{"formula": "ilmenite-type NiTiO3", "xc": "HLE17", "calculated band gap [eV]": 1.9}
{"formula": "MgNi2O3", "sg": "C2/m", "xc": "PBEsol+DMFT", "calculated band gap [eV]": 4.9}
{"formula": "hexagonal close-packed Ru", "experiment": "band gap = 0 eV (a metal, no gap)", "xc": "LAK", "calculated band gap [eV]": 0.0}
{"formula": "LaFeGa5", "sg": "P4/mmm", "xc": "HSE06", "remark": "not the ground state; doubtful", "calculated band gap [eV]": 0.0}
{"formula": "PdSnSe3", "sg": "C2/m", "xc": "rev-vdW-DF2", "calculated band gap [eV]": 0.4}
{"formula": "Ba2Ag6In", "sg": "P-3m1", "xc": "HISS", "calculated band gap [eV]": 0.0}
{"formula": "Co3Si", "sg": "P63/mmc", "case": "+3% strain applied along the [1-100] axis", "experiment": "unstrained Co3Si (phase not stated): band gap = 0 eV (metallic, no gap)", "xc": "MN12-SX", "calculated band gap [eV]": 0.0}
{"formula": "C2N2O6S2", "sg": "C2/c", "case": "at 6 GPa", "xc": "r2SCAN+D3(BJ)-ATM", "calculated band gap [eV]": 4.1}
{"formula": "Bi2SSe2", "sg": "C2/m", "xc": "PBEsol", "calculated band gap [eV]": 0.5}
{"formula": "WMo2S2Se4", "sg": "Cm", "case": "-3.6% biaxial strain in the (001) plane", "xc": "GLLB-SC", "calculated band gap [eV]": 1.4}
{"formula": "ZrSn2S4Se2", "sg": "Cm", "xc": "CAM-B3LYP", "calculated band gap [eV]": 3.8}
{"formula": "Sn3Zn3Se5Te", "sg": "P3m1", "xc": "SCAN", "calculated band gap [eV]": 0.0}
{"formula": "CoFe7", "sg": "Fm-3m", "case": "on the lattice of CoCu7", "xc": "MS1", "calculated band gap [eV]": 0.0}
{"formula": "NiPd2Sn4", "sg": "Cm", "xc": "r2SCAN+rVV10", "calculated band gap [eV]": 0.0}
{"formula": "Cs2AuH5", "sg": "I4mm", "case": "-2% biaxial strain in the (001) plane", "xc": "r²SCAN", "calculated band gap [eV]": 1.6}
{"formula": "Y4RuNi3", "sg": "P4/mmm", "xc": "r2SCAN+rVV10", "calculated band gap [eV]": 0.0}
{"formula": "Co4LiGaGe2", "sg": "P4/mmm", "xc": "vdW-DF3-opt2", "calculated band gap [eV]": 0.0}
{"formula": "C20H12As4S4", "sg": "C2/c", "xc": "r2SCAN+D3(BJ)", "calculated band gap [eV]": 1.1}
{"formula": "SnMn4Se2Te3", "sg": "I-4m2", "xc": "mBEEF", "calculated band gap [eV]": 0.5}
{"formula": "BaLaNiSbO6", "sg": "Cm", "xc": "PBEsol+DMFT", "calculated band gap [eV]": 3.5}
{"formula": "Pb2CdSnTe4", "sg": "R3m", "xc": "LDA (VWN)", "calculated band gap [eV]": 0.2}
{"formula": "Sr5CaO6", "sg": "C2/m", "xc": "HSE06", "calculated band gap [eV]": 4.8}
{"formula": "Mg3Cd3S4Se2", "sg": "P3m1", "case": "biaxially strained by +1.5% in the (0001) plane", "xc": "HSE06", "calculated band gap [eV]": 2.4}
{"formula": "C5H6N2O5", "sg": "P-1", "xc": "HSE06+D3(BJ)", "calculated band gap [eV]": 3.6}